formula	space group	system	method	remark	result	expt.
TaZrN2	P-6m2	-	DFT (PBE)	-	volume 11.3 Å³/atom	-
ordered Ba0.5Sr0.5HfO3	#123	under biaxial strain of +1% in the (001) plane	DFT (PBEsol)	doubtful	hole mass (harmonic mean over directions) 1.261 m_e	-
copper thiochromite	#227	at 5 GPa	DFT (PBE)	-	net moment 0.72 μB/atom	CuCr2S4 (Fd-3m) at ambient pressure: saturation moment per atom 0.6571 μB (polycrystal, 4.2 K, pendulum magnetometer)
magnesium selenide	#186	-	DFT (r2SCAN)	-	mean electron mass 0.22 m_e	-
ordered Sn0.75Si0.25O2	#65	under biaxial strain of +3% in the (100) plane	BLYP	-	mean electron mass 0.17 m_e	-
orthorhombic tridymite (SiO2)	C2221	+1.5% uniaxial strain along [010]	non-SCC DFTB (tight binding)	-	energy relative to the unstrained cell 0.765 meV/atom; uniaxial stress, positive in tension 1.229 GPa	-
S1 Se1 Zr1	-	2D sheet, isotropic in-plane strain of +0.8%	HSE06@PBE	doubtful	electron affinity 4.62 eV	-
Ge2SiN4	Pm	+3.6% shear strain between [001] and [010]	DFT (PBE)	-	mean electron mass 0.35 m_e	-